rhombohedral Mg2AsI (space group #160), (11-20)-oriented surface, t_film = 8.8 Å; GGA-PBEsol; theoretical Eg: 1.35 eV
chalcopyrite silver indium selenide, neutral Cu at an interstitial site, 32-atom simulation cell, with respect to the elemental phases; PBE+D3(BJ) (remark: doubtful: it includes the strain energy of another functional's geometry); ΔEf: 1.45 eV
molybdenum mononitride, (11-20)-oriented film, around 9 angstroms thick, outermost molybdenum swapped out for tungsten; HSE; theoretical Eg: 0.00 eV
rhombohedral Sb2SeTe2 (space group #160), freestanding sheet, number of layers: 2; HSE06@PBE; theoretical Eg: 0.60 eV [measured: bulk Sb2SeTe2 (alloy, R-3m): band gap = 0.42 eV (98 K, FTIR)]
hexagonal NbWS2Se2 (space group #187); PBE+D3(BJ); length of lattice vector a: 3.275 angstrom; lattice constant c: 12.41 angstrom
rhombohedral BiSbSeTe2 (space group #160), freestanding sheet, number of layers: 2; PBE+D3(BJ); cleaving energy: 0.44 J m-2
orthorhombic Cs2Se3 (space group #36); PW91; electron band mass: 0.54 mₑ
HfSn2GeO8 (space group P2/m); GGA-PBEsol; theoretical Eg: 1.49 eV
tetragonal gallium tantalate (space group #141); PET-MAD-S 1.6 (machine-learned potential); mean atomic volume: 11.0 A^3/atom
tetragonal Fe2B (space group I4/mcm), (101) surface, 8.0 Å film; GGA-PBEsol; mean density of states in a window of roughly ±0.2 eV centred on EF: 0.794 states/eV per atom; near-EF spin polarization: -28.76 %; max. atomic spin moment ms: 2.352 μ_B
ScPdSb, (110)-oriented film, ≈9-Å-thick layer, indices in the ordered crystal's lattice basis; GGA-PBEsol; length of lattice vector a: 4.446 angstrom; b-axis length: 6.288 angstrom; mean NN distance: 2.647 angstrom; thickness between the outermost atoms: 6.951 angstrom
CrB-type calcium monosilicide, (001)-oriented surface, t_film = 5.8 Å; PBE+rVV10L (remark: doubtful: it includes the strain energy of another functional's geometry); E_surf: 1.04 J m-2
monoclinic SnSi2N4 (space group #6); GGA-PBEsol; formation energy per atom: -0.58 eV/atom
monoclinic Pd4Si3Ge (space group #6); r²SCAN (remark: doubtful: it includes the strain energy of another functional's geometry); formation energy per atom: -0.48 eV/atom
trigonal Zn2STe (space group #156), (11-20)-oriented surface, t_film = 6.1 Å; HSE; theoretical minimum vertical band gap: 3.176 eV
rhombohedral In6N5As (space group #146), Ti substituting for In (site 1 of 4), 8.33% Ti substitution; r²SCAN; length of lattice vector a: 6.357 angstrom; lattice constant c: 17.59 angstrom; average nearest-neighbor distance at the 4-coordinate dopant site: 1.975 angstrom; volumetric strain based on volume per atom: -1.314 %